Simulation summary

At the HSE06 level, orthorhombic Ga2La2O2Se3S (Pmc2_1, #26) shows a theoretical band gap of 2.72 eV.
According to PBEsol, CuGa3P2S2 (P-4m2) (remark: doubtful) has a mean clamped-ion dielectric constant of 10.01, an orientation-averaged phonon thermal conductivity at 300 K of 18.03 W/(m K), a κ_lat ⊥ c at 300 K of 20.20 W/(m K), a c-axis κ_lat at 300 K of 13.70 W/(m K), an average κ_L at 300 K (isotopically pure) of 18.37 W/(m K) and an orientationally averaged refractive index in the long-wavelength limit of 3.164.
At the rVV10 level, PdS2Cl6 (P-1) (at 2 GPa) (remark: doubtful: it relaxed to a cell whose proportions differ from the given one's by over 8%; without LO-TO splitting) shows a maximum zone-center phonon frequency (no LO-TO splitting) of 460 1/cm.
According to LDA, hexagonal ReWS4 (P-6m2, #187) (remark: doubtful: it includes the strain energy of another functional's geometry) has a ΔH_f of -0.73 eV atom⁻¹.
According to PBEsol, orthorhombic NiTaB4 (Cmmm, #65) has a volume per atom of 8.3 Å³ per atom.
At the PBEsol level, monoclinic SbTeSe (C2/m, #12) shows a Voigt–Reuss–Hill shear modulus of 11.17 GPa, a polycrystalline Young's modulus (Hill) of 28.85 GPa, a ν_VRH of 0.291, an aggregate compressional wave velocity V_P of 2.459 km s⁻¹, an aggregate shear-wave velocity V_S of 1.334 km s⁻¹ and a θ_D^el of 144.3 K.
At the r2SCAN level, trigonal Al2PAs (P3m1, #156) (constrained to the Ga2PAs lattice) (remark: without LO-TO splitting) shows a maximum zone-center phonon frequency (no LO-TO splitting) of 471 1/cm.
According to r²SCAN+rVV10, hexagonal Zn3AgY3Si2 (P-62m, #189) (remark: doubtful: it includes the strain energy of another functional's geometry) has a ΔH_f of -0.64 eV atom⁻¹.
According to PET-MAD-S 1.6 (machine-learned potential), orthorhombic AgCuAu2Ba4As4 (Imm2, #44) has an aggregate shear-wave velocity V_S of 2.064 km s⁻¹ and a θ_D^el of 227.4 K.
At the HISS level, LaNiPdAs2 (I-4m2) shows a volume per atom of 18.1 Å³ per atom.
At the PBEsol level, orthorhombic CuSrH3 (Cmc2_1, #36) (remark: doubtful) shows a total (electronic + ionic) dielectric constant of 12.7.
At the rVV10 level, hexagonal Sb2Te (+1% isotropic strain within the (0001) plane) shows an electronic DOS in a window of about ±0.2 eV centered on the Fermi energy of 0.053 states/eV per atom, a strain energy of 1.372 meV atom⁻¹ and an average in-plane stress (σ_xx + σ_yy)/2 (tensile > 0) of 0.674 GPa.
According to LAK, Cr3Si-type RhNb3 has a volume per atom of 17.8 Å³ per atom. As measured, RhNb3 (Pm-3n) has a volume of 16.73 Å³/atom (diffraction).
According to evGW@r²SCAN, rhombohedral SrKP (R-3m, #166) has a theoretical band gap of 1.63 eV.
According to HSE06, trigonal ZnNiBaBr6 (P312, #149) has a volume per atom of 31.0 Å³ per atom.
At the optB88-vdW level, SnSeS4 (P2/m) shows a m_h* (harmonic average over directions) of 0.540 m_e, a Voigt–Reuss–Hill shear modulus of 21.17 GPa, a polycrystalline Young's modulus (Hill) of 53.26 GPa and a ν_VRH of 0.258.
At the PBEsol level, trigonal AlSc2N3 (P-3m1, #164) (remark: without LO-TO splitting) shows a maximum zone-center phonon frequency (no LO-TO splitting) of 698 1/cm.
According to LDA, trigonal HgMgS2 (P3m1, #156) has a ΔH_f of -0.88 eV atom⁻¹.
According to HSE06, rhombohedral BiMn2S (R-3m, #166) has a net magnetic moment μ of 2.34 μB per atom.
At the PBEsol level, triclinic Al2Cd2ZnSe6 (P1, #1) shows a total (electronic + ionic) dielectric constant of 9.8.
At the r2SCAN level, orthorhombic AuAg3Y4Te2 (Imm2, #44) shows an aggregate compressional wave velocity V_P of 3.203 km s⁻¹, an aggregate shear-wave velocity V_S of 0.952 km s⁻¹ and a θ_D^el of 108.2 K.
According to SevenNet-l3i5 (machine-learned potential), CaMgAsO4F (C2/c) has a ΔH_f of -2.49 eV atom⁻¹.
According to HSE06, tetragonal Li2O (P4_2/mnm, #136) (-2.4% isotropic strain within the (110) plane) has a theoretical band gap of 5.10 eV. Experiment gives unstrained Li2O (Fm-3m) an optical gap of 6.6 eV (optical absorption).
At the HSE06 level, WPtAu (P4/nmm) shows a lowest optical phonon frequency at Γ (imaginary shown as negative) of 34.50 1/cm.